First-principles data

According to DFT-LDA, B1 N1 in Fmm2 (shear strain of +4.5% between the [001] and [100] directions) (remark: without LO-TO splitting) has a highest optical phonon frequency at Γ of 1404 cm-1. Experimentally, unstrained B1 N1 (hexagonal, AA' stacking, P63/mmc) has a highest zone-centre phonon of 1366 cm⁻¹ (Raman spectroscopy).